DFT results

We ran HSE06 hybrid DFT on CuHf2 [P4/mmm] and found that its calculated energy gap is 0.00 eV. When Al9Nb2Ti [Fmmm] is calculated with HSE06 hybrid DFT, the calculated energy gap is 0.00 eV. As measured, unstrained TiO2 (anatase, I41/amd) has a band gap of 3.2 eV. When anatase titanium(IV) oxide [I41/amd] (under uniaxial strain of +1.5% in the [110] direction) is calculated with HSE06 hybrid DFT, the calculated energy gap is 3.58 eV. Experimentally, unstrained Pd (Fm-3m) has a band gap of 0 eV (a metal, no gap). We ran DFT (PBEsol) on palladium (under uniaxial strain of +2.4% in the [110] direction) and found that its calculated energy gap is 0.00 eV. Measurements on unstrained Mo (Im-3m) find a band gap of 0 eV (a metal, no gap). When molybdenum (under uniaxial strain of +1.5% in the [001] direction) is calculated with HSE12s, the calculated energy gap is 0.00 eV. We ran r2SCAN meta-GGA on MnTiBa2O6 [Fm-3m] (at the lattice parameters of Ba2ZrMnO6) and found that its calculated energy gap is 1.05 eV. We ran HISS on Ag4Mg2CaSr5 [I4/mmm] (at the lattice parameters of BaSr5Mg2Ag4) and found that its calculated energy gap is 0.00 eV. When ScGaK2O4 [P2/m] is calculated with DFT-LDA, the calculated energy gap is 3.11 eV. We ran HSE06 hybrid DFT on Zn2AuMg [I4/mmm] and found that its calculated energy gap is 0.00 eV. When Cu2ZnGeSeS2Te [Cm] is calculated with r2SCAN0, the calculated energy gap is 1.90 eV. Measurements on unstrained CdTe (phase not stated) find a band gap of 1.5 eV (rounded value). We ran r2SCAN meta-GGA on cinnabar CdTe [P3121] (+1.2% biaxial strain in the (10-10) plane) and found that its calculated energy gap is 0.54 eV. We ran HSE06 hybrid DFT on SrZrP2O8 [C2/m] and found that its calculated energy gap is 5.96 eV. When Zn4SSe2Te [Pmm2] is calculated with HSE06 hybrid DFT, the calculated energy gap is 2.02 eV. We ran rVV10 on Sn2HfS5Se [Cm] (under uniaxial strain of -1.5% in the [001] direction) and found that its calculated energy gap is 0.27 eV. When AgZnSH [R-3m] (on the lattice of NaZnSH) is calculated with HSE06 hybrid DFT, the calculated energy gap is 2.86 eV. When Hf3ZrC4 [Pmmm] (at the lattice parameters of ZrNb3C4) is calculated with OFR2, the calculated energy gap is 0.00 eV. When Au2AgY [P4/mmm] (at the lattice parameters of YRhAu2) is calculated with HSE06 hybrid DFT, the calculated energy gap is 0.00 eV. We ran N12-SX on La4N2Te3 [C2/c] (at the lattice parameters of La4N2Se3) and found that its calculated energy gap is 1.58 eV. In the lab, In2O3 (bixbyite, Ia-3) shows an optical gap of 3.71 eV. We ran DSH+SOC on diindium trioxide [Pnma] and found that its calculated energy gap is 2.32 eV. We ran DFT (PBEsol) on Zn2Cd2BeTe5 [R3m] and found that its calculated energy gap is 0.90 eV. When Cd3HgSTe3 [P3m1] (-0.5% uniaxial strain along [11-20]) is calculated with r2SCAN+D4+SOC, the calculated energy gap is 0.00 eV. We ran HSEsol on CdAg2SiSe4 [I-42m] and found that its calculated energy gap is 1.34 eV. We ran HSE06 hybrid DFT on Li3ClI2 [Imm2] (+0.75% biaxial strain in the (001) plane) and found that its calculated energy gap is 5.21 eV. We ran AM05 on PtLiAgSb [F-43m] and found that its calculated energy gap is 0.00 eV.